Simulation summary

PBEsol run on PSbSnSr₂ (P2₁/m), (010) surface plane, 17.6 Å thick finished: theoretical VBM–CBM gap = 0.4 eV
optB88-vdW run on YAuSi (P63mc) (remark: doubtful: it relaxed to a cell whose proportions differ from the given one's by over 8%) finished: volume = 21 Å3/atom; vs measured: volume = 20.03 Å³/atom (diffraction)
PBEsol run on cubic antiperovskite Ca₃GeO (Pm3̄m), phosphorus-for-oxygen substitution, 1 out of 8 finished: substitution energy E_sub = 6.1 eV
PBEsol run on Al₃RhRu₃Ti (P4mm), (110) surface plane, 8.5 Å thick finished: DOS near EF (about ±0.2 eV) = 0.793 states/eV per atom
HSE06 run on CoNb₂Rh (P4/mmm), neutral niobium on the cobalt site, vs. pure elements, 32 atoms/cell (remark: doubtful: it includes the strain energy of another functional's geometry) finished: formation energy E_f = -0.1 eV
LDA run on rock-salt gadolinium phosphide, (001) surface plane, 11.3 Å thick finished: E_vac − EF = 4.2 eV
PBEsol run on MgHg2ZnTe4 (R3m), (11-20) surface, 6.8 Å film finished: γ_surf = 0.3 J/m2
r2SCAN run on CN₂Ti₉Zn₃ (P3̄m1) finished: DOS near EF (about ±0.4 eV) = 0.625 states/eV per atom, mixing enthalpy with respect to Pm3̄m Ti₃ZnN and Pm3̄m Ti₃ZnC = -1.892 meV per atom
HISS run on Ge₂RhRuSr₂ (P4̄m2), neutral strontium vacancy defect, 24 atoms per supercell finished: DOS near EF (about ±0.4 eV) = 0.340 states/eV per atom
PBEsol run on BCuO₂ (I4̄2d) finished: volume = 8 Å3/atom
r2SCANh run on AlB₂N₃ (Pm), neutral aluminum vacancy defect (site 1 of 2), 48 atoms per supercell (remark: doubtful) finished: theoretical maximum gap around the Fermi energy = 1.913 eV
r2SCAN+D3(BJ) run on Se₁₀Sn₃V₂ (C2/m) finished: net magnetic moment μ = 0.1 μB/atom